First-principles data

L10 NiFe, uniaxial strain ε = +1.5% along [001]; DFT-PBE; near-Fermi-level density of states (DOS, window half-width ≈ 0.2 eV): 0.631 states/eV per atom; average Fermi velocity: 4.631 10⁵ m/s; spin polarisation near the Fermi level: -47.37 %; maximum local spin moment: 2.701 μ_B; E_strained − E_unstrained: 1.534 meV/atom; uniaxial stress (+ tensile, − compressive): 3.180 GPa; vs experiment: unstrained NiFe (alloy, Fm-3m): ordered moment = 2.6 μB (for Fe, neutron diffuse scattering)
AuAlTeSe (Pmm2, no. 25); PBE+D3(BJ); longest Te–X distance (X = first-shell neighbor): 2.790 Å
LuYHg6 intermetallic (R-3m, no. 166); WC; theoretical bandgap energy: 0.0 eV
In4AlNAs4 (Cm, no. 8); SevenNet-l3i5 (machine-learned potential) (remark: without LO-TO splitting); highest phonon wavenumber at q = 0 (without LO–TO splitting): 413 cm^-1
HfSi3C2Ge2 (P3m1, no. 156); WC (remark: doubtful: it includes the strain energy of another functional's geometry); formation energy: 0.1 eV atom⁻¹
InCr2SbO8 (C2/c, no. 15); PBE+U; net spin moment: 0.3 Bohr magnetons per atom
ordered Hf0.5Ti0.5VO4 (Imm2, no. 44), +0.8% isotropic strain within the (001) plane; LAK; near-Fermi-level density of states (DOS, window half-width ≈ 0.4 eV): 0.305 states/eV per atom; spin polarisation near the Fermi level: 99.98 %; maximum local spin moment: 1.086 μ_B
ZrNb5C6 (zirconium niobium carbide) (R32, no. 155), external pressure of 3 GPa; DFT-r2SCAN (remark: doubtful: the average over energy may be far from the value at the Fermi level itself, and can even change the other way); near-Fermi-level density of states (DOS, window half-width ≈ 0.4 eV): 0.680 states/eV per atom
ordered Ga0.25Al0.75As0.25Sb0.75 (Cm, no. 8), -2% isotropic strain within the (100) plane; HSE06@PBE; theoretical bandgap energy: 1.2 eV
strontium copper tungstate (Fm-3m, no. 225), external pressure of 2 GPa; MACE-MPA-0 (machine-learned potential); volume per atom: 13 Å3/atom; vs experiment: Sr2CuWO6 (I4/m) at ambient pressure: volume = 12.40 Å³/atom (diffraction)
magnesium germanium nitride (P3m1, no. 156), -0.8% isotropic strain within the (0001) plane; DFT-PBEsol; volume per atom: 12 Å3/atom
LiBiO2 (lithium bismuth oxide) (P4mm, no. 99); r²SCAN+D4; theoretical lowest direct band-gap energy E_dir: 2.032 eV
WMo3N4 (Imm2), -1.2% uniaxial strain along [001]; DFT (LDA); volume per atom: 10 Å3/atom
TaCu intermetallic (R-3m, no. 166); MACE-MPA-0 (machine-learned potential); bulk modulus: 141 GPa
NbW2C3 (niobium tungsten carbide) (P3m1, no. 156), P3m1 atomic arrangement with 17% mixed pairs; DFT-r2SCAN; near-Fermi-level density of states (DOS, window half-width ≈ 0.4 eV): 0.486 states/eV per atom
LuGaPb intermetallic (Imma, no. 74); r²SCAN+rVV10; near-Fermi-level density of states (DOS, window half-width ≈ 0.2 eV): 0.536 states/eV per atom
BaAlSn intermetallic (P-6m2, no. 187); PET-MAD-S 1.6 (machine-learned potential); single-crystal elastic constant C44: 27.63 GPa; Voigt-Reuss-Hill Poisson ratio ν_VRH: 0.229; longitudinal wave velocity of the polycrystalline aggregate: 4.000 km s⁻¹; vt (polycrystal): 2.373 km s⁻¹; θD^el: 245.2 K
α-quartz SiO2 (P3121); DFT (LDA); lowest zone-center optical phonon frequency (negative if imaginary): 136.9 cm^-1
Ga2AlPSb2 (P3m1, no. 156), +1.5% isotropic strain within the (0001) plane; DFT-r2SCAN; theoretical bandgap energy: 0.0 eV
ordered GaTe0.5S0.5 (P4/mmm, no. 123), external pressure of 1 GPa; DFT-PBEsol; lattice parameter a: 3.900 Å; c lattice constant: 5.503 Å; mass per unit volume: 5.934 g/cm³; avg. NN distance rNN: 2.752 Å; distance from gallium to the closest atom in its first coordination shell: 2.752 Å; longest Ga–X distance (X = first-shell neighbor): 2.758 Å
ordered Sn0.5Si0.5O2 (Pmmm, no. 47), external pressure of 5 GPa; DFT (LDA); theoretical lowest direct band-gap energy E_dir: 2.003 eV
GeSc4Te7 (P-3m1, no. 164); r²SCAN+rVV10; theoretical bandgap energy: 0.7 eV
ZrPt2NiSi4 (zirconium platinum nickel silicide) (Pm, no. 6); DFT-r2SCAN; near-Fermi-level density of states (DOS, window half-width ≈ 0.2 eV): 0.489 states/eV per atom
La4Y2O9 (lanthanum yttrium oxide) (C2/m, no. 12), -0.8% isotropic strain within the (001) plane; DFT-PBE; longest La–X distance (X = first-shell neighbor): 2.660 Å; out-of-plane strain ε⊥ for the (001) orientation: 1.154 %